DFT results

tetragonal CdMg2O3 (cadmium magnesium oxide) in I-4m2, no. 119, neutral Va_Mg defect, 30 atoms per supercell, pure elements as reference | DFT (PBE) | formation energy: 8.23 eV
HfZrO4 in Pc, (010) surface, 15.0 Å film | DFT (PBE) (remark: doubtful: it includes the strain energy of another functional's geometry) | surface energy: 1.96 J/m²
monoclinic ZrTaSnS6 (zirconium tantalum tin sulfide) in Cm, no. 8, ultrathin sheet, 1-layer-thick film | DFT-LDA (remark: doubtful: it includes the strain energy of another functional's geometry) | formation energy: -1.09 eV per atom
tetragonal HfSiS in P4/nmm, no. 129 | PET-MAD-S 1.6+D3(BJ) (machine-learned potential) | volume: 16.3 Å³ per atom [lab value: volume 16.52 Å³/atom (diffraction)]
trigonal Ca2SbCl in P3m1, no. 156, (11-20) surface, 6.9 Å slab | DFT (PBE) | electron affinity: 2.80 eV
trigonal Hf3CN2 in P-3m1, no. 164, P_C defect, substitution level 1/4 | BLYP | density of states within about 0.4 eV of the Fermi level: 0.286 states/eV per atom
tetragonal Sc2GaN3 (scandium gallium nitride) in I4/mmm, no. 139, (001) surface, 6.6 Å slab | DFT-LDA | electron affinity: 2.97 eV
InAl3 intermetallic, (0001)-oriented film, with a thickness of about 8 Å | RPBE | work function: 3.90 eV
CaCrO4 in I41/amd, (110) surface, 5.2 Å film | DFT (PBE) (remark: doubtful) | ionization potential: 7.49 eV
trigonal RuIr intermetallic in P-3m1, no. 164 | MACE-MPA-0 (machine-learned potential) | formation energy: -0.01 eV per atom
monoclinic Sn4Se5S3 in Cm, no. 8, neutral Se_Sn defect (next to 3 S and 3 Se), cell size N_atoms = 24 | r2SCAN meta-GGA | mean outward shift of the defect site's first shell of neighbours: -0.018 Å | largest shift of a host atom: 0.050 Å
tetragonal SbVO4 in I-4m2, no. 119, neutral Va_O defect (next to 1 Sb and 2 V), cell size N_atoms = 24 | DFT (PBEsol) | density of states within about 0.4 eV of the Fermi level: 0.375 states/eV per atom | spin polarisation near the Fermi level: -3.59 % | net spin moment of the cell: 0.593 μB | largest spin moment on one atom: 1.304 μB
rhombohedral thallium antimony ditelluride (TlSbTe2) in R-3m, no. 166, (11-20) surface, 9.0 Å slab | DFT (PBE) | electron affinity: 3.70 eV
L21 Ni2MnSn, (110) surface, 4.2 Å slab | DFT (PBE) | density of states within about 0.2 eV of the Fermi level: 0.745 states/eV per atom | spin polarisation near the Fermi level: -17.13 % | largest spin moment on one atom: 3.816 μB
alpha-tin(II) selenide, ultrathin sheet, 1-layer-thick film | PET-OMat-S (machine-learned potential) (remark: doubtful: it includes the strain energy of another functional's geometry) | formation energy: -0.41 eV per atom
triclinic Mg2H4MoWO10 in P1, no. 1 | DFT (PBE) | mean distance from W to its 4 nearest neighbours: 1.799 Å
Sn2S3Se, neutral Se_S defect (site 1 of 3) in a sheet, 36 atoms per supercell, pure elements as reference | DFT (PBE) (remark: doubtful: it includes the strain energy of another functional's geometry) | formation energy: 0.08 eV
trigonal InAlN2 (indium aluminum nitride) in P3m1, no. 156 | HSE06@PBE | calculated smallest direct gap: 2.075 eV [lab value: Al0.5In0.5N (alloy, wurtzite, P63mc): optical gap 2.56 eV (film, sputtered on sapphire, degenerate n-type 10^20-10^21 cm-3, Burstein-Moss shifted)]
tetragonal Cs2PbSnBr4Cl2 in I4/mmm, no. 139 | DFT (PBEsol) | volume: 37.6 Å³ per atom
Y2Sc3N5 in C2/m, (100) surface, 19.1 Å film | DFT-LDA | electron affinity: 2.84 eV
Ge4SnSiN8 in R3m, neutral Ge vacancy (4-fold site), 28-atom cell | r2SCAN meta-GGA | net spin moment of the cell: 4 μB | largest spin moment on one atom: 0.598 μB
orthorhombic BaAl2Si2 (barium aluminum silicide) in Pnma, no. 62, (010) surface, 8.5 Å slab | DFT (PBE) | mean distance to the nearest neighbour: 2.636 Å | distance between the film's outermost nuclei: 6.688 Å | shortest distance between two atoms: 2.429 Å
tetragonal InAlP2 (indium aluminum phosphide) in P-4m2, no. 115, neutral In_Al defect, 32 atoms per supercell, pure elements as reference | DFT (PBEsol) | formation energy: 0.73 eV
cubic Co2FeSi (cobalt iron silicide) in Fm-3m, no. 225, (110) surface, 6.0 Å slab | DFT (PBE) | net magnetic moment: 1.22 μB per atom